PBE0@PBE run on zinc-blende GaP [F-43m], (110) surface, 11.7 Å film finished: CBM depth below vacuum = 3.6 eV; vs experimental value: electron affinity 3.74 eV ((110) face, photoemission ionisation energy less the band gap)
DFT-PBE run on Ba2Ge(010) slab [Pnma], 5.5 Å film finished: work function φ = 2.0 eV
PBEsol+D3(BJ) run on BAl3P2As2 [P3m1], neutral point defect Al_As (next to 1 Al and 3 B), 32-atom cell (remark: doubtful: the moment doesn't fit the electron count, so bands are partly filled on this k-mesh) finished: theoretical energy gap between occupied and unoccupied states = 0.000 eV
DFT-PBE run on HgZnS2 [P3m1], (11-20) surface, 5.9 Å film finished: ionization potential (IP) = 6.0 eV
DFT-PBEsol run on La2CCl [R-3m], (11-20) surface, 5.7 Å film finished: avg. NN distance r_NN = 2.575 Å, z_max − z_min of the slab's atomic positions = 3.952 Å, shortest nearest-neighbor distance = 2.367 Å
PBE+D3(BJ) run on VPBr [P3m1], sheet, 3 layers finished: DOS within ~0.2 eV of E_F = 0.768 states/eV per atom, degree of spin polarisation around E_F = 98.95 %, maximum atom-resolved spin moment = 0.952 Bohr magnetons
DFT-r2SCAN run on bcc Ra(110) slab, 17.9 Å film finished: theoretical bandgap energy = 0.0 eV
EAM (force field) run on MgAg [R-3m] (remark: doubtful: it relaxed to a cell whose proportions differ from the given one's by over 8%) finished: arithmetic mean of the Voigt and Reuss shear moduli = 19.47 GPa, Young's modulus E in the Hill approximation = 53.05 GPa, elastic stiffness constant C11 = 104.5 GPa, elastic stiffness constant C12 = 53.15 GPa, elastic stiffness constant C13 = 39.50 GPa, elastic stiffness constant C33 = 106.6 GPa
MS2 run on GeSiO4 [Pmn21], N substituting for O (next to 1 Ge and 2 Si), 6.25% N finished: theoretical energy gap between occupied and unoccupied states = 1.360 eV
DFT-r2SCAN run on InP(110) slab, 4.2 Å film finished: CBM depth below vacuum = 3.5 eV; vs experimental value: electron affinity 4.38 eV (single crystal, (110) face, photoelectric threshold minus gap)
DFT-PBEsol run on FeB(001) slab [Pnma], 4.0 Å film finished: DOS within ~0.2 eV of E_F = 0.413 states/eV per atom, degree of spin polarisation around E_F = -34.52 %, maximum atom-resolved spin moment = 2.306 Bohr magnetons
PBE+D3(BJ) run on Mg2SnGeO6 [R3], neutral point defect v_Ge, 40-atom cell finished: total spin moment m_s of the cell = 4 Bohr magnetons, maximum atom-resolved spin moment = 0.613 Bohr magnetons